| Formula | Symmetry | Functional | Result | experimental value |
|---|---|---|---|---|
| Pb3BaSe4 | Pm-3m, No. 221 | DFT-LDA | longitudinal wave velocity of the polycrystalline aggregate 3.416 km/s; polycrystalline shear wave velocity 1.861 km/s; elastic Debye temperature θ_D 200.5 K | - |
| Ga2AlN3 | P3m1 | DFT (PBE) | computed min. direct gap 2.337 eV | Ga2AlN3 (alloy, P63mc): band gap 4.09 eV (film, photoluminescence peak) |
| ordered Hf0.75Ti0.25 | Pm-3m, No. 221 | RPBE | computed band gap 0.0 eV | - |
| ordered Mg0.25Zn0.75O | Pm-3m, No. 221 | DFT (PBEsol) | polycrystalline shear wave velocity 3.674 km/s; elastic Debye temperature θ_D 573.8 K | - |